At the DFT-r2SCAN level, RhLuC2 (space group Amm2) shows a net spin moment of 0.00 μB per atom. According to DFT-r2SCAN, ZrInSe2 (space group P-3m1) has an E_form of -1.13 eV/atom. Measurements on GaPO4 (P3121) find an electronic permittivity of 2.57 (optical). At the DFT-r2SCAN level, GaPO4 (space group Pnma) shows an ε_∞ of 2.99, a minimum optical vibrational frequency of 76 cm^-1, a wavenumber of the highest vibrational mode at the Brillouin zone center with TO–LO splitting of 1245 cm^-1 and a polar coupling factor 1/ε(∞) − 1/ε(0) of 0.220. According to DFT-r2SCAN, ZrSc2O5 (space group P-1) has a volume of 11.7 Å³/atom. At the r²SCAN+rVV10 level, Hg2SnCl6 (space group I-4) shows a ρ_calc of 4.31 g/cm^3, a signed distance to the hull of all other phases (positive above) of 51 meV/atom and a crystal binding energy relative to isolated atoms of 2.36 eV/atom. According to DFT-r2SCAN, Ba2MgF6 (space group Cmce) has a shear elastic modulus of 36.3 GPa and a Young's modulus E of 92.7 GPa. According to DD-RSH-CAM with spin-orbit coupling, AlNaRb2Sb2 (space group Ibam) has a calculated lowest direct band-to-band transition energy minus band gap in DD-RSH-CAM of 0.21 eV. At the DFT-r2SCAN level, Au4O(SO4) (space group P-4) shows a ρ_calc of 7.47 g/cm^3, a signed distance to the hull of all other phases (positive above) of 184 meV/atom and a crystal binding energy relative to isolated atoms of 3.48 eV/atom. According to DFT-HSE06, B3AsSe3S3 (space group Pa-3) has a calculated lowest direct bandgap of 3.16 eV. At the DFT-PBEsol level, YGa (space group Cmcm) shows a ρ(300 K) of 51.2 micro-ohm cm. According to optB86b-vdW, NbAgI2Cl6 (space group P-1) (ISPIN = 1) has a volume of 28.6 Å³/atom. According to DFT-r2SCAN, PdK2I4 (space group P4/mmm) has a ρ_calc of 3.85 g/cm^3, a signed distance to the hull of all other phases (positive above) of 20 meV/atom and a crystal binding energy relative to isolated atoms of 2.63 eV/atom.